Experiment gives BAs (F-43m) a volume of 13.63 Å³/atom (diffraction). When cubic BAs (F-43m) is calculated with r2SCAN+D3(BJ)-ATM, the cell volume per atom is 13.6 A^3/atom.
When orthorhombic NiZrGe₂ (Pmn2₁) ((010) biaxial strain, ε = +2%) is calculated with rSCAN, the cell volume per atom is 16.6 A^3/atom.
When trigonal Al₂Mo₃Ti₃C₄ (P3m1) is calculated with DFT-PBE, the cell volume per atom is 12.5 A^3/atom.
When CaWO3 (Pm-3m) is calculated with DFT-PBEsol, the cell volume per atom is 12.2 A^3/atom.
When rhombohedral Hg₂PF (R3m) (under 3 GPa) is calculated with DFT-PBEsol, the cell volume per atom is 18.1 A^3/atom.
When monoclinic Al₄Ni₂NbTa (Cm) ((001) biaxial strain, ε = +0.75%) is calculated with PET-OMat-S (machine-learned potential), the cell volume per atom is 14.8 A^3/atom.
When trigonal InGa₂P₂Bi (P3m1) is calculated with DFT-PBEsol, the cell volume per atom is 25.4 A^3/atom.
We ran MACE-MPA-0 (machine-learned potential) on monoclinic NiPdPt₂Si₄ (Pm) ((001) biaxial strain, ε = +1.5%) and found that its cell volume per atom is 14.6 A^3/atom.
When NiCu3 (Cmmm) (-1.2% biaxial strain in the (100) plane) is calculated with PET-OMat-S (machine-learned potential), the cell volume per atom is 11.3 A^3/atom.
When InB4N3As2 (Cm) is calculated with rev-vdW-DF2, the cell volume per atom is 13.9 A^3/atom.
When Ti2CSn MAX phase (P63/mmc) is calculated with DFT-r2SCAN, the cell volume per atom is 14.9 A^3/atom.
When rhombohedral ZnSiPBi (R3m) (under 1 GPa) is calculated with AM05, the cell volume per atom is 24.1 A^3/atom.